Q: What does DFT-PBE give for the (11-20) wurtzite cadmium selenide surface (space group P63mc, #186) (6.4 Å film)?
A: The electron affinity χ is 4.02 eV.
In experiments on CdSe (wurtzite, P63mc), the electron affinity is 4.95 eV (300 K).

Task: estimate the vdW-DF result for rock-salt strontium telluride (space group Fm-3m, #225).
Answer: computed bandgap energy 2.07 eV
In experiments on SrTe (Fm-3m), the smallest direct gap is 3.6 eV (optical spectroscopy).

Q: What does revPBE+SOC give for the (11-20) surface of nickeline (NiAs) (space group P63/mmc) (9.1 Å film)?
A: The near-Fermi-level density of states (DOS, window half-width ≈ 0.4 eV) is 0.580 states/eV per atom.

Q: What does PBE+D3(BJ) give for a sheet of trigonal ordered InSe0.5S0.5 (space group P-3m1, #164) (2 layers)?
A: The avg. NN distance rNN is 2.596 Å, the vertical distance between the top and bottom atoms is 13.60 Å and the mean layer spacing is 8.408 Å.

Task: estimate the DFT-r2SCAN result for indium substituting for tin (In_Sn) in tetragonal ordered Sn0.5Si0.5O2 (space group P-421m, #113) (1 in 4) (remark: doubtful).
Answer: net spin magnetic moment per cell 0.966 Bohr magnetons

Q: What does DFT (LDA) give for a sheet of trigonal TiS2 (titanium(IV) sulfide) (space group P-3m1, #164) (2 layers) (remark: doubtful)?
A: The near-Fermi-level density of states (DOS, window half-width ≈ 0.2 eV) is 0.163 states/eV per atom.

Task: estimate the DFT-PBEsol result for triclinic SnPb3Ge4Si4 (space group P1, #1).
Answer: average distance from Pb to its 4 nearest neighbors 2.905 Å

Task: estimate the PBEsol+D3 result for the (110) B3 zinc(II) oxide surface (9.7 Å film).
Answer: specific surface energy 1.60 J/m2

Task: estimate the DFT-PBEsol result for monoclinic MnFeAlGaF10 (space group Cm, #8).
Answer: net magnetization 0.64 μB per atom

Q: What does DFT-HSE06 give for orthorhombic ordered Mg0.8Cd0.2O (space group Immm, #71)?
A: The computed bandgap energy is 3.91 eV.

Q: What does DFT-PBE give for the (110) tetragonal MnNi2 surface (space group I4/mmm, #139) (5.6 Å film)?
A: The net magnetization is 1.66 μB per atom.

Q: What does DFT (LDA) give for rhombohedral FeCoC2O6 (space group R-3, #148)?
A: The maximum atom-resolved spin moment is 3.630 Bohr magnetons.

Task: estimate the HSE06@PBE result for the (110) face of cubic RbBr (rubidium bromide) (space group Pm-3m, #221) (16.8 Å film).
Answer: VBM depth below vacuum 6.05 eV

Q: What does rSCAN give for As substituting for Se (site 2 of 2) in Se2S7 (space group P1) (25% As)?
A: The net spin magnetic moment per cell is 1 Bohr magnetons and the maximum atom-resolved spin moment is 0.268 Bohr magnetons.

Q: What does DFT-PBE give for orthorhombic ordered CaMg0.5Cd0.5F4 (space group Pmm2, #25)?
A: The E_f is -3.37 eV per atom.

Q: What does HSE06@PBE give for a neutral N interstitial in beta-Si3N4 (space group P63/m) (28-atom cell) (remark: doubtful)?
A: The computed largest gap near EF is 2.227 eV.
When undoped Si3N4 (amorphous) is measured, the band gap is 5.0 eV (approximate value).

Task: estimate the DFT-HSE06 result for the (110) face of tiemannite (mercuric selenide) (4.3 Å film).
Answer: electron affinity χ 3.97 eV

Task: estimate the DFT-PBEsol result for the (101) tetragonal LaRu2P2 surface (space group I4/mmm, #139) (3.8 Å film).
Answer: avg. NN distance rNN 2.414 Å, film thickness t from the outermost nuclear positions 2.401 Å and minimum distance between any two atoms 2.261 Å

Q: What does PBE+D3(BJ) give for a sheet of monoclinic indium monoselenide (3 layers)?
A: The cleavage energy Ecl is 0.52 J/m2.

Q: What does DFT-PBE give for the (11-20) trigonal SnGe5 surface (space group P3m1, #156) (4.2 Å film, hydrogen-capped)?
A: The computed direct band gap is 1.938 eV.

Q: What does rev-vdW-DF2 give for a sheet of monoclinic PbSnBr4 (space group C2/m, #12) (1 layer)?
A: The electron affinity χ is 4.42 eV.

Task: estimate the DFT-PBE result for the (100) rutile iridium dioxide surface (6.8 Å film).
Answer: vacuum work function 6.23 eV

Task: estimate the DFT (LDA) result for the (110) surface of zinc-blende GaP (space group F-43m) (7.7 Å film).
Answer: VBM depth below vacuum 5.46 eV
Experimentally, it has an ionisation energy of 6.01 eV ((110) face).

Task: estimate the PET-OMat-S (machine-learned potential) result for tetragonal RuFe2Ni (space group P4/mmm, #123) (remark: doubtful: it relaxed to a cell whose proportions differ from the given one's by over 8%).
Answer: Voigt–Reuss–Hill shear modulus 52.92 GPa, Young's modulus E in the Hill approximation 143.2 GPa, elastic stiffness c11 195.2 GPa, elastic stiffness c12 170.1 GPa, elastic stiffness c13 134.2 GPa and elastic stiffness c33 201.9 GPa

Q: What does CHGNet 0.3.0+D3(BJ) (machine-learned potential) give for tetragonal ordered CdTe0.5S0.5 (space group P-4m2, #115)?
A: The E_mix (ref. CdTe and CdS, both F-43m) is 19.16 meV per atom.

Q: What does vdW-DF-C09 give for the (010) surface of Li3Al2GaO6 (space group C2/m) (12.8 Å film) (remark: doubtful: it includes the strain energy of another functional's geometry)?
A: The specific surface energy is 2.52 J/m2.

Task: estimate the DFT-PBE result for Li2TaNbO6 (space group I4mm) (remark: doubtful).
Answer: electron band mass 0.51 m₀

Q: What does DFT-HSE06 give for Sn substituting for As in K3Li3PAs (space group R3m) (1 in 4)?
A: The computed occupied-unoccupied gap is 0.603 eV, the net spin magnetic moment per cell is 1 Bohr magnetons and the maximum atom-resolved spin moment is 0.407 Bohr magnetons.

Task: estimate the AM05 result for orthorhombic TiVO4 (space group Cmmm, #65).
Answer: near-Fermi-level density of states (DOS, window half-width ≈ 0.4 eV) 0.440 states/eV per atom, spin polarization near the Fermi level 88.40 % and maximum atom-resolved spin moment 0.928 Bohr magnetons

Q: What does r2SCAN+D3(BJ) give for a sheet of Cu2SO4 (space group Fddd) (2 layers)?
A: The avg. NN distance rNN is 1.594 Å, the vertical distance between the top and bottom atoms is 5.378 Å and the mean layer spacing is 3.568 Å.

Q: What does r2SCAN+rVV10 give for HfZrGeSnO8 (space group I-4)?
A: The computed largest gap near EF is 4.149 eV and the computed occupied-unoccupied gap is 4.149 eV.

Task: estimate the DFT-PBEsol result for the (101) tetragonal thallium indium ditelluride surface (10.9 Å film).
Answer: electron affinity χ 4.14 eV